First-principles data

Within rSCAN, intermetallic RuIrCo [P3m1, No. 156] is found to have a density of states within about 0.4 eV of the Fermi level of 1.040 states/eV per atom and a largest spin moment on one atom of 1.860 μB.

titanium molybdenum nitride (TiMoN$_{2}$) [R-3m, No. 166] (at 6 GPa) was studied in DFT-r2SCAN, where its density of states within about 0.2 eV of the Fermi level equals 0.497 states/eV per atom and its mean Fermi velocity equals 5.620 10⁵ m/s.

In experiments on unstrained SiO2 (phase not stated), the band gap is 9.0 eV (indirect). Within HSE06@PBE, high quartz (SiO$_{2}$) (+0.75% shear strain between [1-100] and [11-20]) is found to have a calculated band gap of 7.49 eV.

Within DFT-PBE, cesium niobium aluminum carbide (Cs$_{3}$NbAl$_{2}$C$_{3}$) [P-62m, No. 189] is found to have a lattice constant a of 6.182 Å, a lattice constant c of 6.235 Å, a density of 4.680 g/cm³, a mean distance to the nearest neighbour of 2.557 Å, a shortest distance from C to its first shell of neighbours of 2.045 Å and a longest distance from C to its first shell of neighbours of 2.092 Å.

rubidium scandium silver chloride (Rb$_{2}$ScAgCl$_{6}$) [P4/mmm, No. 123] (+3% uniaxial strain along [110]) was studied in DFT-PBEsol, where its hole mass (harmonic mean over directions) equals 0.818 m_e, its energy relative to the unstrained cell equals 2.141 meV/atom and its uniaxial stress, positive in tension equals 0.876 GPa.

Within DFT-PBEsol, Co3Cu [I4/mmm] (-1.6% biaxial strain in the (110) plane) is found to have a strain normal to the (110) plane of 1.459 %.

SnSiGe$_{2}$ [R3m, No. 160] (+2.4% uniaxial strain along [0001], other dimensions held) was studied in DFT-PBEsol, where its mean distance to the nearest neighbour equals 2.502 Å, its shortest distance from Sn to its first shell of neighbours equals 2.594 Å and its longest distance from Sn to its first shell of neighbours equals 2.696 Å.

Nb3MoN4 [Pmm2] (+3% uniaxial strain along [010]) was studied in LAK, where its calculated band gap equals 0.00 eV.

When MnBr2 (P-3m1) is measured, the band gap is 4.4 eV (film, 1 layer, 1.7 K, scanning tunnelling spectroscopy). Within DFT-PBE, MnBr2 [P-3m1] (on the lattice of CoBr2) is found to have a calculated band gap of 1.07 eV.

Zr$_{5}$SiN$_{8}$ [I-4, No. 82] was studied in PET-MAD-S 1.6 (machine-learned potential), where its lowest optical phonon at the zone centre (negative if imaginary) equals -56.05 cm⁻¹.

Within GFN1-xTB (tight binding), FeTi2S2Se2 [C2/m] (at 10 GPa) (remark: doubtful: it relaxed to a cell whose proportions differ from the given one's by over 8%) is found to have a volume of 14.5 Å³/atom.

Within HSE06@PBE, Na$_{5}$Sb$_{5}$P$_{6}$H$_{2}$ [Cm, No. 8] (+1.5% shear strain between [100] and [010]) is found to have a calculated band gap of 0.80 eV.

Measurements on CsH (Fm-3m) find a bulk modulus of 8 GPa (powder, high-pressure X-ray diffraction). rock salt CsH was studied in DFT-r2SCAN, where its bulk modulus equals 10 GPa.

Within DFT-PBE, TaNbCN [R3m, No. 160] (+4.5% shear strain between [1-100] and [0001]) is found to have a mean distance to the nearest neighbour of 2.171 Å, a shortest distance from Nb to its first shell of neighbours of 2.173 Å and a longest distance from Nb to its first shell of neighbours of 2.380 Å.

Within CHGNet 0.3.0 (machine-learned potential), lanthanum scandium hafnium oxide (LaScHf$_{2}$O$_{7}$) [C2, No. 5] is found to have a volume of 16.4 Å³/atom.

Cd$_{4}$S$_{3}$Se [P3m1, No. 156] was studied in HSE06@PBE, where its calculated smallest direct gap equals 1.637 eV.